Simulation summary

1. Ga4SiO8 (space group C2/m, no. 12), at a pressure of 1.5 GPa: GGA-PBEsol calculated band gap Eg 2.67 eV
2. wurtzite AlN (space group P6_3mc, no. 186), +3.6% uniaxial deformation along [11-20], cell otherwise fixed: GW (G0W0 from PBE) calculated band gap Eg 5.03 eV [measured: unstrained AlN (P63mc): band gap 6.3 eV (direct)]
3. CTi2O6 (space group C2, no. 5): mBJ calculated band gap Eg 4.12 eV
4. ordered Sn0.0625Si0.4375Ge0.5 (space group P-4m2, no. 115): GGA-PBEsol calculated band gap Eg 0.18 eV
5. NaWO2 (space group R-3m, no. 166): LDA (VWN) calculated band gap Eg 0.00 eV
6. ordered In0.5Ga0.5N (space group Cm, no. 8), uniaxial [010] strain of +0.5%: DFT-LDA calculated band gap Eg 0.42 eV [measured: In0.5Ga0.5N (alloy, wurtzite, P63mc): band gap 1.75 eV (film, 295 K, optical absorption)]
7. Al2NP (space group P3m1, no. 156), under biaxial strain of +1% in the (0001) plane, other dimensions fixed: GGA-PBEsol calculated band gap Eg 0.00 eV
8. Ga5PAs4 (space group R3m): r2SCAN+D3(BJ) calculated band gap Eg 1.15 eV [measured: GaP0.2As0.8 (alloy, F-43m): band gap 1.65 eV (300 K, direct, electroreflectance)]
9. SnV2CGe2 (space group I-4m2, no. 119), lattice fixed to that of SnSi2CGe2: GGA-PBEsol calculated band gap Eg 0.00 eV
10. MgSn3 (space group P6_3/mmc, no. 194): r2SCAN+SOC calculated band gap Eg 0.00 eV
11. HfWO5 (space group I4mm, no. 107): HSE06@PBE calculated band gap Eg 3.28 eV
12. Li2BiPF12 (space group P-1, no. 2), lattice fixed to that of Li2BiAsF12: r²SCAN calculated band gap Eg 3.86 eV
13. TaRu3 (space group Pm-3m, no. 221), +1.5% uniaxial deformation along [110], cell otherwise fixed: vdW-DF-C09 calculated band gap Eg 0.00 eV
14. SnSi2Ge3 (space group I-4m2, no. 119), -0.75% equibiaxial strain in (001): PBE0 (remark: doubtful: the step to a band edge, which was taken from another method's bands, may not hold here) calculated band gap Eg 1.46 eV
15. Pb3ZrHf2O9 (space group Cm, no. 8): LDA+U calculated band gap Eg 2.95 eV
16. Al7As2Sb5 (space group R3m, no. 160): DFT-LDA calculated band gap Eg 0.53 eV
17. MgZnAs2O7 (space group C2, no. 5), ordered C2 structure with 33% unlike-atom pairs: PBEsol+D3 (remark: doubtful: the cells may differ in a second way, such as a distortion that only some of them made, so their differences needn't come from the stated change) calculated band gap Eg 2.46 eV
18. ScInGaAlO6 (space group R3), -3% biaxial strain in the (0001) plane: rev-vdW-DF2 calculated band gap Eg 3.27 eV
19. ordered CdSe0.5Te0.5 (space group P3m1, no. 156): B3PW91 calculated band gap Eg 1.16 eV
20. ordered CsPbBr1.5I1.5 (space group Pmm2, no. 25), lattice fixed to that of Cs2Pb2Cl3I3: HSE06@PBE calculated band gap Eg 1.93 eV [measured: CsPbBr1.5I1.5 (alloy, Pnma): band gap 2.17 eV (film, 295 K, optical absorption)]
21. ordered Sn0.75Si0.25O2 (space group R-3, no. 148): HSE06@PBE (remark: doubtful: the k-points may have missed a band edge, or a crossing of bands) calculated band gap Eg 2.97 eV
22. Hf3WSi2 (space group C2), on the lattice of Ta3WSi2: LAK calculated band gap Eg 0.00 eV
23. YNbO4 (space group P2/c, no. 13): HSE06@PBE calculated band gap Eg 5.36 eV [measured: YNbO4 (C2/c): band gap 4.1 eV]
24. ordered W0.5Mo0.5O2 (space group P-6m2, no. 187), +2% equibiaxial strain in (0001): HSEsol calculated band gap Eg 0.63 eV
25. Rb2PtS2 (space group Immm, no. 71): HSE06@PBE calculated band gap Eg 2.28 eV
26. magnesite (MgCO3) (space group R-3c, no. 167), uniaxial [11-20] strain of +3.6%: HSE06@PBE calculated band gap Eg 7.09 eV
27. rock-salt RbBr (space group Fm-3m): r²SCAN calculated band gap Eg 4.89 eV [measured: band gap 7.2 eV]
28. Ba4Ti3O10 (space group Cmce, no. 64), +2.4% uniaxial deformation along [010], cell otherwise fixed: GGA-PBEsol calculated band gap Eg 1.90 eV
29. ZrSnS4 (space group P2/m, no. 10), uniaxial [001] strain of -2%: HSE calculated band gap Eg 0.70 eV
30. Cs2AgYCl6 (space group Fm-3m, no. 225), +2% equibiaxial strain in (001): HSE06@PBE calculated band gap Eg 5.29 eV
31. ordered Sn0.25Si0.75 (space group R3, no. 146): r2SCAN+rVV10 calculated band gap Eg 0.45 eV
32. PtNiGeSi (space group Pmn2_1, no. 31), uniaxial [010] strain of -1.5%: DFT-LDA calculated band gap Eg 0.00 eV